r2SCAN, from the Fermi surface run on rhombohedral Au3Pd5Th6 (space group R3, No. 146) finished: mean plasma frequency = 1.93 eV
r2SCAN, from the Fermi surface run on tetragonal PbPt5Ge (space group P4/mmm, No. 123) finished: mean plasma frequency = 2.46 eV
r2SCAN+rVV10, from the Fermi surface run on tetragonal TaBa2S4 (space group I4/mmm, No. 139) finished: mean plasma frequency = 2.72 eV
r2SCAN+rVV10, from the Fermi surface run on monoclinic IrY2LaI3 (space group P21/m, No. 11) finished: mean plasma frequency = 1.29 eV
r2SCAN, from the Fermi surface run on tetragonal Nb5Ba2O9 (space group P4/mmm, No. 123) finished: mean plasma frequency = 3.05 eV
r2SCAN+rVV10, from the Fermi surface run on orthorhombic Ta2PdSe5 (space group Cmcm, No. 63) finished: mean plasma frequency = 0.79 eV
r2SCAN+rVV10, from the Fermi surface run on 1T-molybdenum disulfide finished: mean plasma frequency = 3.31 eV
r2SCAN, from the Fermi surface run on orthorhombic RuYSi (space group Pnma, No. 62) finished: mean plasma frequency = 2.94 eV
r2SCAN, from the Fermi surface run on LaRuP (space group Pnma) finished: mean plasma frequency = 2.18 eV
r2SCAN, from the Fermi surface run on tetragonal Rh2ThGe2 (space group I4/mmm, No. 139) finished: mean plasma frequency = 3.75 eV
r2SCAN, from the Fermi surface run on cementite-type Pd3P finished: mean plasma frequency = 3.74 eV
r2SCAN, from the Fermi surface run on cubic FeCo2Si (space group Fm-3m, No. 225) finished: mean plasma frequency = 6.30 eV
r2SCAN+rVV10, from the Fermi surface run on hexagonal Ni2La2I (space group P-6m2, No. 187) finished: mean plasma frequency = 2.43 eV
r2SCAN, from the Fermi surface run on monoclinic Pd3Ti4Si4 (space group Pm, No. 6) finished: mean plasma frequency = 1.24 eV
r2SCAN, from the Fermi surface run on Ni4B3 (space group C2/c) finished: mean plasma frequency = 2.97 eV
r2SCAN+rVV10, from the Fermi surface run on tetragonal Pd2Th (space group I4/mmm, No. 139) finished: mean plasma frequency = 4.66 eV
r2SCAN+rVV10, from the Fermi surface run on monoclinic V2PdS6 (space group C2/m, No. 12) finished: mean plasma frequency = 2.10 eV
r2SCAN, from the Fermi surface run on Ni4Si3P9 (space group R3) finished: mean plasma frequency = 2.19 eV
r2SCAN+rVV10, from the Fermi surface run on 6R-TaS2 (space group R3m) finished: mean plasma frequency = 3.46 eV; vs experiment: TaS2 (P63/mmc): plasma energy 2.98 eV (roughly, in the basal plane, from the integrated optical conductivity, on a single crystal)
a sum over the Fermi surface (r2SCAN on HSE06's structure, without spin-orbit coupling) run on cubic IrLi2Si (space group F-43m, No. 216) finished: mean plasma frequency = 7.42 eV, lowest plasma frequency of any direction = 7.42 eV, highest plasma frequency of any direction = 7.42 eV, root-mean-square Fermi velocity = 9.04 10⁵ m/s, resistivity times mean free path = 8.3 10⁻¹⁶ Ω m², resistivity times mean free path, along the best axis = 8.3 10⁻¹⁶ Ω m²
r2SCAN, from the Fermi surface run on hexagonal Ag2Th (space group P6/mmm, No. 191) finished: mean plasma frequency = 4.00 eV
r2SCAN, from the Fermi surface run on orthorhombic GaVRu2 (space group Cmcm, No. 63) finished: mean plasma frequency = 1.11 eV
r2SCAN, from the Fermi surface run on monoclinic Al2PaYC3 (space group P2/m, No. 10) finished: mean plasma frequency = 2.11 eV
r2SCAN+rVV10, from the Fermi surface run on SrAg (space group Pnma) finished: mean plasma frequency = 3.45 eV
r2SCAN, from the Fermi surface run on LaNi2As2 (space group I4/mmm) finished: mean plasma frequency = 4.25 eV
r2SCAN, from the Fermi surface run on hexagonal SnNi3 finished: mean plasma frequency = 4.10 eV
r2SCAN, from the Fermi surface run on trigonal In2Zr3ScN2 (space group P3m1, No. 156) finished: mean plasma frequency = 2.82 eV
r2SCAN, from the Fermi surface run on rhombohedral Ru4Ni16Ti3P6 (space group R3m, No. 160) finished: mean plasma frequency = 0.92 eV
PBE, from the Fermi surface run on orthorhombic AlY2Si2 (space group Immm, No. 71) finished: mean plasma frequency = 3.95 eV
r2SCAN+rVV10, from the Fermi surface run on PdIn (space group P6/mmm) finished: mean plasma frequency = 5.57 eV
r2SCAN, from the Fermi surface run on hexagonal RuScGe (space group P-62m, No. 189) finished: mean plasma frequency = 2.87 eV
r2SCAN, from the Fermi surface run on milotaite (PdSbSe) finished: mean plasma frequency = 2.93 eV